{"compound": "CaAu3Zn3 (0001) surface", "space_group": "P63/m", "system": "slab thickness = 10.5 Å", "method": "HSE12", "remark": "doubtful", "density of states within about 0.2 eV of the Fermi level [states/eV per atom]": 0.237}
{"compound": "KBaSb", "space_group": "P31m", "system": "neutral missing barium atom, 27-atom supercell, referenced to the pure elements", "method": "PBEsol", "formation energy [eV]": 2.74}
{"compound": "K2Mg2Si2O7", "space_group": "P-31m", "system": "neutral Si vacancy, 39-atom cell", "method": "HSE06", "calculated widest gap near the Fermi level [eV]": 2.944, "calculated gap between filled and empty levels [eV]": 0.000, "net spin moment of the cell [μB]": 4, "largest spin moment on one atom [μB]": 0.900}
{"compound": "Zr6IrSe2", "space_group": "P-62m", "method": "SOGGA", "density of states within about 0.4 eV of the Fermi level [states/eV per atom]": 0.695}
{"compound": "CaLa2P", "space_group": "R-3m", "method": "r2SCAN+SOC", "density of states within about 0.2 eV of the Fermi level [states/eV per atom]": 1.304, "mean Fermi velocity [10⁵ m/s]": 2.028}
{"compound": "WV2IrO8 (100) surface", "space_group": "Imm2", "system": "slab thickness = 9.8 Å", "method": "EV93", "magnetic moment [μB per atom]": 0.14}
{"compound": "Ca2Zn4InGa3", "space_group": "C222", "method": "r2SCAN", "lattice constant a [Å]": 5.957, "lattice constant b [Å]": 5.967, "lattice constant c [Å]": 11.06}
{"compound": "GeNO2", "space_group": "Pm", "method": "M06-SX", "calculated widest gap near the Fermi level [eV]": 6.164, "calculated gap between filled and empty levels [eV]": 6.164}
{"compound": "In5Al3As2Sb6", "space_group": "Pm", "system": "selenium substituting for antimony (site 1 of 6), 1 of 12 replaced", "method": "SOGGA", "remark": "doubtful", "substitution energy [eV]": -0.37}
{"compound": "MnGaGe", "space_group": "P4/nmm", "system": "lead substituting for gallium, 1 of 8 replaced", "method": "r2SCAN", "substitution energy [eV]": 1.26}
{"compound": "CaRh2GaGe (100) surface", "space_group": "I4mm", "system": "slab thickness = 10.4 Å", "method": "WC", "work function [eV]": 4.11}
{"compound": "copper germanium sulfide (Cu2GeS3)", "space_group": "Cmc21", "measured": "Cu2GeS3 (Cc): formation enthalpy = -214 kJ/mol, or -0.369 eV per atom (by electromotive force measurements)", "method": "LDA", "remark": "doubtful: it includes the strain energy of another functional's geometry", "formation energy [eV per atom]": -0.41}
{"compound": "BaPdAs", "system": "thin film exposing the (11-20) face, slab thickness of about 9 Å", "method": "r2SCAN", "work function [eV]": 3.27}
{"compound": "HfZrPt2AlBi", "space_group": "I-4", "method": "r2SCAN", "hole mass (harmonic mean over directions) [m_e]": 0.545, "energy of mixing from Zr2Pt2AlBi and Hf2Pt2AlBi in the I-42d structure [meV/atom]": -0.146}
{"compound": "Fe5Pd7 (100) surface", "space_group": "C2/m", "system": "slab thickness = 19.8 Å", "method": "r2SCAN", "magnetic moment [μB per atom]": 1.52}
{"compound": "ZrVSi2O7", "space_group": "C2", "system": "neutral copper at an interstitial site, 33-atom supercell", "method": "EV93", "net spin moment of the cell [μB]": 8.004, "largest spin moment on one atom [μB]": 2.573}
{"compound": "PtI2Br", "space_group": "C2/c", "method": "r2SCAN", "remark": "doubtful", "hole mass (harmonic mean over directions) [m_e]": 1.836}
{"compound": "K2TeBr4I2 (001) surface", "space_group": "C2/m", "system": "slab thickness = 6.4 Å", "method": "HISS", "ionization energy [eV]": 6.68}
{"compound": "CrPdAs", "space_group": "Pnma", "method": "r2SCAN", "lattice constant a [Å]": 6.451, "lattice constant b [Å]": 3.783, "lattice constant c [Å]": 7.636, "density [g/cm³]": 8.316, "mean distance to the nearest neighbour [Å]": 2.490, "shortest distance between two atoms [Å]": 2.432}
{"compound": "Zr3Nb4N7", "space_group": "Cm", "method": "HSE06", "density of states within about 0.4 eV of the Fermi level [states/eV per atom]": 0.221}
{"compound": "ordered Mg0.5Zn0.5Se", "space_group": "Cm", "system": "neutral missing magnesium atom (site 2 of 2), +0.8% equibiaxial strain in (10-10) ∥ cubic {211}, supercell size: 32 atoms, pure elemental reservoirs", "method": "HSE06", "remark": "doubtful: it includes the strain energy of another functional's geometry", "formation energy [eV]": 5.94}
{"compound": "NbMoS3Se", "space_group": "Cm", "system": "free-standing 2D crystal, 1-layer", "method": "TM", "ionization energy [eV]": 5.83}
{"compound": "SrCaAuZn (010) surface", "space_group": "Amm2", "system": "slab thickness = 4.3 Å", "method": "r2SCAN", "work function [eV]": 2.56}
{"compound": "LiV3O8", "space_group": "P21/m", "system": "neutral O vacancy (site 5 of 8), 48-atom cell", "method": "r2SCAN+D3(BJ)-ATM", "calculated widest gap near the Fermi level [eV]": 1.772, "calculated gap between filled and empty levels [eV]": 0.000}